DFT results

When NbO2 in I41/amd is calculated with DFT (PBE) (remark: doubtful: it includes the strain energy of another functional's geometry), the formation energy from the elements is -2.47 eV/atom. When NbO2 (I41/a) is measured, the formation enthalpy is -796.2 kJ/mol, or -2.751 eV/atom (298 K). When SnSi11 in R3 is calculated with DFT (LDA) (remark: without LO-TO splitting), the highest Γ-point phonon frequency is 505 cm⁻¹. When skutterudite NiP3 is calculated with DFT (PBE), the volume is 15.2 Å3/atom. Measurements on NiP3 (Im-3) find a volume of 14.92 Å³/atom (diffraction). We ran vdW-DF-C09 on IrAgCuIn in Pmmm and found that its average DOS within approximately ±0.2 eV of the Fermi level is 0.279 states/eV per atom and its average Fermi velocity is 6.756 10⁵ m/s. When TaSi2C3 in P3m1 is calculated with SevenNet-l3i5 (machine-learned potential), the formation energy from the elements is -0.13 eV/atom. We ran GLLB-SC on ordered In0.5Al0.5Se in Cm (under uniaxial strain of -2% in the [100] direction) and found that its hole effective mass (harmonic mean over directions) is 0.414 m_e. We ran PBE0 on PbSiAs2 in R3m (at 6 GPa) and found that its computed band gap E_g is 0.00 eV. We ran PET-OMat-S (machine-learned potential) on Ti3Co3Ge2Si in P-6 and found that its volume is 13.5 Å3/atom. We ran DFT (PBE) on ordered Ge0.5Si2.5N4 in Pm and found that its effective mass of electrons is 0.46 m_e. When Cs3As in P63/mmc is calculated with DFT (PBEsol), the volume is 44.9 Å3/atom. Experiment gives Cs3As (P63cm) a volume of 46.77 Å³/atom (293 K, diffraction). When FeLa2NaO6 in R-3 (+2% biaxial strain parallel to (11-20)) is calculated with hybrid DFT (HSE06), the maximum site-projected spin moment is 2.844 μ_B. We ran SevenNet-0 (machine-learned potential) on fluorite-type BaF2 and found that its speed of sound (longitudinal, polycrystalline) is 4.543 km s⁻¹, its transverse elastic wave velocity in the polycrystal is 2.361 km s⁻¹ and its Θ_D (elastic) is 287.1 K. Experimentally, it has a longitudinal speed of sound of 4.35 km/s (fluorite, polycrystal), a transverse speed of sound of 2.28 km/s (fluorite, polycrystal) and a Debye temperature of 282 K (from elastic constants, ultrasonic elastic constants at low temperature).